formula & symmetry & system & functional & result & measured \\
\hline
CsMnBr3 & P6_3/mmc, hexagonal & - & r2SCAN+U+rVV10 & V/N 32.1 A^3/atom & volume = 32.76 Å³/atom (diffraction) \\
Fe7Ga4Al4 & P-43m & - & DFT-PBEsol & calculated density 7.09 g cm⁻³; formation energy with respect to competing phases 67 meV/atom; total DOS at the Fermi energy 0.92 per eV per atom & - \\
CsTlO2 & I-42d, tetragonal & - & DFT (r2SCAN) & ΔHf -1.07 eV per atom & - \\
NiPd2Ag & P4/mmm, tetragonal & (101)-oriented surface & DFT (r2SCAN) & surface energy σ 1.49 J m-2 & - \\
NbV7Te8 & C2/m, monoclinic & - & r2SCAN+rVV10 & ΔHf -0.57 eV per atom & - \\
In2RuO6 & P2_12_12_1, orthorhombic & - & hybrid DFT (HSE06) & ΔHf -1.13 eV per atom & - \\
TmFeRh2 & Fm-3m, cubic & - & DFT (r2SCAN) & shear modulus G 43 GPa; Young's modulus 117 GPa & - \\
Zn2In2NbN5 & Cmc21 & - & DFT (r2SCAN) & computed band gap 0.00 eV & - \\